Simulation summary

Formula, Space group, Case, Functional, Remark, Result, lab value
R-phase BiFeO3, -, "Pb_{Bi}, 1 out of 6", revPBE, -, net spin magnetisation per cell 1 μ_B; highest spin magnetic moment among all atomic sites 3.754 μ_B, -
SrBiO2I, Cmcm, "(100) surface, 11.7 Å film", DFT (PBE), doubtful: it includes the strain energy of another functional's geometry, surface energy 0.90 J/m2, -
Mo3S4Te2, -, two-dimensional (2D) nanosheet, DFT (PBEsol), -, a-axis length 3.254 angstrom; b 16.79 angstrom; thickness between the outermost atoms 3.519 angstrom, -
NaHg, No. 63, "(001) surface, 10.7 Å thick", DFT (r2SCAN), doubtful: it includes the strain energy of another functional's geometry, surface energy 0.31 J/m2, -
Zn6SeTe5, No. 5, "(100) surface, 12.7 Å thick", DFT (r2SCAN), -, ionisation energy 5.46 eV, -
YScN2, No. 129, -, DFT (PBE), -, elastic tensor component C44 134.6 GPa; ν_VRH 0.196; longitudinal sound speed in the polycrystalline material 8.219 km/s; vt (polycrystal) 5.057 km/s; Debye temperature ΘD from the average sound velocity 702.1 K, -
In4SbAsP2, No. 111, -, PET-OMAD-S (machine-learned potential), -, Hill-averaged shear modulus GH 25.58 GPa; Hill-averaged Young's modulus 66.29 GPa; highest Γ-point phonon frequency of the simulation cell 291.0 1/cm; mixing energy relative to In4AsP3 and In4Sb3As in the P-43m structure 24.89 meV atom⁻¹; ν_VRH 0.296; Vickers hardness (empirical model) 3.862 GPa, -
antifluorite Mg2Si, -, "Ge_{Si}, 1 out of 8", DFT (r2SCAN), -, a-axis length 6.331 angstrom; average nearest-neighbor distance at the 8-coordinate dopant site 2.746 angstrom; volumetric strain based on volume per atom 0.136 %, -
Sc5AlN6, No. 157, "(10-10) surface, 5.4 Å thick", hybrid DFT (HSE06), -, theoretical VBM–CBM gap 1.78 eV, -
Co2Cu, I4/mmm, "(100) surface, 3.8 Å film", PW91, -, D(E) averaged from about 0.2 eV below to about 0.2 eV above EF 1.185 states/eV per atom; degree of spin polarisation around EF -77.14 %; highest spin magnetic moment among all atomic sites 1.898 μ_B, -
TiSnSe4, No. 10, "Bi_{Se} (next to 1 Sn and 2 Ti), 1 out of 16", PBE+D3(BJ), -, substitution energy E_sub 0.37 eV, -
orthorhombic GeS, -, -, GLLB-SC, -, theoretical VBM–CBM gap 1.96 eV, band gap 1.6 eV
SnGe3C4, -, two-dimensional (2D) nanosheet, SCAN, -, CBM depth below vacuum 2.69 eV, -
γ-TiCu, No. 129, "(001) surface, 11.8 Å thick", DFT (PBE), -, surface energy 2.52 J/m2, -
FeCo2, No. 187, "(11-20) surface, 7.3 Å thick", DFT (r2SCAN), -, highest spin magnetic moment among all atomic sites 3.123 μ_B, -
YScInN3, No. 44, with -1% equibiaxial strain applied parallel to (100), DFT (PBE), -, a-axis length 3.311 angstrom; b 3.359 angstrom; lattice constant c 14.03 angstrom, -
Fe, Fm-3m, -, EAM (force field), -, V/N 11.9 Å3/atom, volume 11.58 Å³/atom (diffraction)
BeBr2, No. 72, "V_{Br} (q = 0), 30-site supercell", r2SCAN+D3(BJ), -, average outward relaxation of the first-neighbor shell around the defect 0.007 angstrom; largest displacement magnitude among host-lattice atoms 0.344 angstrom, -
In2Ga2PAs3, No. 8, "(010) surface, 8.2 Å thick", PET-MAD-S 1.6 (machine-learned potential), -, surface energy 0.56 J/m2, -
Bi2Se2IBr, No. 31, -, DFT (r2SCAN), -, Br–neighbour distance averaged over the 2 closest atoms 3.051 angstrom, -
HfNCl, -, "Nb_{Hf} in a sheet, 1 out of 8", DFT (PBE), doubtful, average nearest-neighbor distance at the 4-coordinate dopant site 2.041 angstrom, -
MnP-type PtGe, No. 62, -, PET-OMat-S (machine-learned potential), -, V/N 16.8 Å3/atom, volume 16.08 Å³/atom (diffraction)
MoGeSi, No. 107, "Ga_{Ge}, 1 out of 9", DFT (PBE), doubtful: it includes the strain energy of another functional's geometry, substitution energy E_sub -0.05 eV, -
MgZn3O4, No. 156, -, DFT (r2SCAN), -, theoretical VBM–CBM gap 1.66 eV, "MgZn3O4 (alloy, P63mc): band gap 3.83 eV (film, optical absorption)"
MnN2O6, Pa-3, "Cr substituting for Mn, 1 in 4", DFT (PBEsol), -, net spin magnetisation per cell 17 μ_B; highest spin magnetic moment among all atomic sites 4.450 μ_B, -
W3MoSe6Te2, No. 187, "W_{i} (q = 0), 36-atom supercell, elemental reference states", DFT (LDA), doubtful: it includes the strain energy of another functional's geometry, E_form 2.81 eV, -
GeSiO4, No. 14, "(010) surface, 8.7 Å thick", revPBE+D3, doubtful: it includes the strain energy of another functional's geometry, surface energy 1.31 J/m2, -
HfZrTa2O8, No. 82, -, MACE-MPA-0 (machine-learned potential), -, V/N 11.5 Å3/atom, -
InGa2SbAs2, P3m1, "Cd substituting for Ga (next to 1 As and 3 Sb), 25% Cd", DFT (PBEsol), -, D(E) averaged from about 0.4 eV below to about 0.4 eV above EF 0.159 states/eV per atom, -
rock-salt ZrN, -, "(001) surface, 6.9 Å thick", DFT (PBEsol), -, D(E) averaged from about 0.2 eV below to about 0.2 eV above EF 0.312 states/eV per atom, -
V3B2, No. 127, "Ta_{V} (6-fold site), 1 out of 18", DFT (r2SCAN), -, substitution energy E_sub 0.36 eV, -
Zr2Ti2CrN5, No. 71, -, SevenNet-0 (machine-learned potential), -, V/N 10.7 Å3/atom, -